{"compound": "Ni", "method": "PBEsol", "elastic stiffness c12 [GPa]": 183.1, "elastic stiffness c44 [GPa]": 148.8, "largest atomic spin magnetic moment [μ_B]": 0.653, "polycrystalline Poisson's ratio ν (Hill average)": 0.296, "longitudinal wave speed c_L in a polycrystal [km s⁻¹]": 6.282, "transverse wave speed c_T in a polycrystalline solid [km s⁻¹]": 3.383, "measured": "C12 147.3 GPa (cubic, single crystal, 298 K), C44 124.2 GPa (single crystal, 298 K), ordered moment 0.62 μB (for Ni, neutron scattering), Poisson's ratio 0.31 (fcc, 298 K), longitudinal speed of sound 6040 m/s (298 K), transverse speed of sound 2960 m/s (from measured elastic properties)"}